Computed values

According to r²SCAN, In18Mo2ReO36 (#147) (remark: the magnetic order is undecided) has a maximum magnetic moment on an individual atom of 0.42 μ_B, a magnetization of 0.02 T and an energy of the lowest non-ferromagnetic order relative to the ferromagnetic state of 0.0 meV per magnetic atom.
According to r2SCAN+U, BiFe(BO3)2 (#148) has a maximum magnetic moment on an individual atom of 4.07 μ_B, a magnetization of 0.00 T and an energy of the lowest non-ferromagnetic order relative to the ferromagnetic state of -9 meV per magnetic atom.
At the r²SCAN level, LiCu2F5 (#63) shows a maximum magnetic moment on an individual atom of 0.74 μ_B, a magnetization of 0.00 T and an energy of the lowest non-ferromagnetic order relative to the ferromagnetic state of -32 meV per magnetic atom.
At the r²SCAN level, La4Ag3Ga (#38) shows a maximum magnetic moment on an individual atom of 0.17 μ_B, a magnetization of 0.00 T, a magnitude of the spin polarisation P at the Fermi energy of 0.00 % and an energy of the lowest non-ferromagnetic order relative to the ferromagnetic state of -5 meV per magnetic atom.
At the HSE level, CaZn15V16O48 (#1) (remark: the magnetic order is undecided) shows a maximum magnetic moment on an individual atom of 1.48 μ_B, a magnetization of 0.21 T and an energy of the lowest non-ferromagnetic order relative to the ferromagnetic state of 0.0 meV per magnetic atom.
At the r2SCANh level, Ag4MnIr3(SO4)8 (P-1) shows a maximum magnetic moment on an individual atom of 4.22 μ_B and a magnetization of 0.11 T.
At the r²SCAN level, SrRh2SnSb (P4/nmm) (remark: the magnetic order is undecided) shows a maximum magnetic moment on an individual atom of 0.21 μ_B, a magnetization of 0.00 T, a magnitude of the spin polarisation P at the Fermi energy of 0.00 % and an energy of the lowest non-ferromagnetic order relative to the ferromagnetic state of -1 meV per magnetic atom.
At the r2SCAN+U level, FeGeSbO6 (P-31c) shows a maximum magnetic moment on an individual atom of 4.10 μ_B, a magnetization of 0.00 T and an energy of the lowest non-ferromagnetic order relative to the ferromagnetic state of -20 meV per magnetic atom.
At the r2SCAN+U level, Ba15Cu8VO24 (#5) shows a maximum magnetic moment on an individual atom of 0.71 μ_B and a magnetization of 0.01 T.
According to r2SCAN+U, MnAs2O6 (#162) has a maximum magnetic moment on an individual atom of 4.34 μ_B, a magnetization of 0.00 T and an energy of the lowest non-ferromagnetic order relative to the ferromagnetic state of -4 meV per magnetic atom.
At the r2SCAN+U level, La16Ni7TiIr8O48 (#2) (remark: the magnetic order is undecided) shows a maximum magnetic moment on an individual atom of 1.68 μ_B, a magnetization of 0.05 T, a magnitude of the spin polarisation P at the Fermi energy of 100 % and an energy of the lowest non-ferromagnetic order relative to the ferromagnetic state of -3 meV per magnetic atom.
At the r2SCAN+U level, CoRh2O4 (#227) shows a maximum magnetic moment on an individual atom of 2.48 μ_B, a magnetization of 0.00 T and an energy of the lowest non-ferromagnetic order relative to the ferromagnetic state of -6 meV per magnetic atom. In experiments on CoRh2O4 (Fd-3m), the ordered moment is 3.11 μB (for Co, at 4 K, by neutron diffraction, on a powder).
At the r2SCAN+rVV10 level, MnPt2Se6 (#12) (remark: the magnetic order is undecided) shows a maximum magnetic moment on an individual atom of 3.27 μ_B, a magnetization of 0.17 T, a magnitude of the spin polarisation P at the Fermi energy of 95 % and an energy of the lowest non-ferromagnetic order relative to the ferromagnetic state of -3 meV per magnetic atom.
At the r²SCAN level, Co2Ta9S6 (#189) shows a maximum magnetic moment on an individual atom of 0.96 μ_B, a magnetization of 0.00 T, a magnitude of the spin polarisation P at the Fermi energy of 0.00 % and an energy of the lowest non-ferromagnetic order relative to the ferromagnetic state of -68 meV per magnetic atom.
According to r²SCAN, GdCo2Ni2B (Cmmm) has a maximum magnetic moment on an individual atom of 7.18 μ_B, a magnetization of 0.73 T, a magnitude of the spin polarisation P at the Fermi energy of 46 % and an energy of the lowest non-ferromagnetic order relative to the ferromagnetic state of -43 meV per magnetic atom.
According to r²SCAN, K3GdF6 (#14) (remark: the magnetic order is undecided) has a maximum magnetic moment on an individual atom of 6.84 μ_B and a magnetization of 0.43 T.
At the r²SCAN level, Er5Rh2O12 (#12) (remark: 4f moments left out; the magnetic order is undecided) shows a maximum magnetic moment on an individual atom of 0.70 μ_B, a magnetization of 0.15 T, a magnitude of the spin polarisation P at the Fermi energy of 100 % and an energy of the lowest non-ferromagnetic order relative to the ferromagnetic state of 0.0 meV per magnetic atom.
According to r²SCAN, Ti3Pt (#223) (remark: the magnetic order is undecided) has a maximum magnetic moment on an individual atom of 0.42 μ_B, a magnetization of 0.09 T, a magnitude of the spin polarisation P at the Fermi energy of 3 % and an energy of the lowest non-ferromagnetic order relative to the ferromagnetic state of -8 meV per magnetic atom.
At the r²SCAN level, GdNiIn (#189) shows a maximum magnetic moment on an individual atom of 7.15 μ_B, a magnetization of 1.42 T, a magnitude of the spin polarisation P at the Fermi energy of 4 % and an energy of the lowest non-ferromagnetic order relative to the ferromagnetic state of 16 meV per magnetic atom.
At the r²SCAN level, Ba12V4O19 (P4/m) (remark: the magnetic order is undecided) shows a maximum magnetic moment on an individual atom of 0.84 μ_B, a magnetization of 0.07 T, a magnitude of the spin polarisation P at the Fermi energy of 100 % and an energy of the lowest non-ferromagnetic order relative to the ferromagnetic state of 5 meV per magnetic atom.
At the r²SCAN level, CeCo2Zn (#194) shows a maximum magnetic moment on an individual atom of 1.63 μ_B, a magnetization of 0.00 T and a magnitude of the spin polarisation P at the Fermi energy of 0.00 %.
At the r²SCAN level, MnCu3Si8P12 (P1) (remark: the magnetic order is undecided) shows a maximum magnetic moment on an individual atom of 3.69 μ_B, a magnetization of 0.11 T, a magnitude of the spin polarisation P at the Fermi energy of 67 % and an energy of the lowest non-ferromagnetic order relative to the ferromagnetic state of 2 meV per magnetic atom.
At the r²SCAN level, Y3MnB7 (#63) shows a maximum magnetic moment on an individual atom of 1.68 μ_B, a magnetization of 0.00 T, a magnitude of the spin polarisation P at the Fermi energy of 0.00 % and an energy of the lowest non-ferromagnetic order relative to the ferromagnetic state of -7 meV per magnetic atom.
According to r2SCAN+U, Cu8Al15SbO32 (#12) has a maximum magnetic moment on an individual atom of 0.62 μ_B, a magnetization of 0.00 T, a magnitude of the spin polarisation P at the Fermi energy of 0.00 % and an energy of the lowest non-ferromagnetic order relative to the ferromagnetic state of -6 meV per magnetic atom.